crystal, space group, system, method, remark, result, experimental value
bismuth selenobromide, P2_1/m, -, evGW0@r2SCAN, -, calculated smallest direct gap 2.650 eV, "BiSeBr (Pnma): smallest direct gap 1.54 eV (film, room-temperature photoluminescence peak)"
Zr2S, P6_3/mmc, -, DFT-PBEsol, without LO-TO splitting, highest zone-center phonon 330 cm-1, -
Sr4Ir2Pt2C3N, Fmmm, -, DFT-PBEsol, -, calculated band gap 0.00 eV, -
Sr2Au2ZnSi5, Amm2, uniaxial strain ε = +1% along [100], WC, -, "density of states within about 0.2 eV of the Fermi level 0.362 states/eV per atom; energy relative to the unstrained cell 0.360 meV/atom; uniaxial stress, positive in tension 0.702 GPa", -
GaAl4N2Sb3, I-4m2, -, DFT (LDA), -, density of states within about 0.2 eV of the Fermi level 0.390 states/eV per atom, -
MgPtPd2, P4/mmm, -, optB88-vdW, doubtful, mean Fermi velocity 3.407 10⁵ m/s, -
tetragonal copper nitroprusside (FeCuC5N6O), -, -, DSH, -, largest spin moment on one atom 1.124 μB, -
BeZn4S3Te2, R3m, "(10-10) plane strained biaxially by +2%, remaining dimensions unchanged", PET-OMat-S (machine-learned potential), without LO-TO splitting, highest zone-center phonon 468 cm-1, -
ordered Mg0.6Hg0.4O, Immm, -, DFT-r2SCAN, doubtful: two programs disagree under PBEsol, mean distance to the nearest neighbour 2.101 Å; lattice constant b 4.172 Å; lattice constant c 17.95 Å, -
MnPSe4, P-1, -, DFT-r2SCAN, -, density of states within about 0.4 eV of the Fermi level 0.278 states/eV per atom; spin polarisation near the Fermi level 10.22 %; largest spin moment on one atom 3.006 μB, -
Mg6Te5S, Pm, -, DFT-PBEsol, -, hole mass (harmonic mean over directions) 0.498 m_e; shear modulus (Hill average) 11.97 GPa; Young's modulus (Hill average) 32.52 GPa; highest zone-centre vibration of the computed cell 324.4 cm⁻¹; energy of mixing from MgS and MgTe in the R3m structure 22.81 meV/atom; Poisson's ratio (Hill average) 0.358, -
Au2CuAgIn8, I4/mmm, -, BEEF-vdW, -, formation energy -0.08 eV/atom, -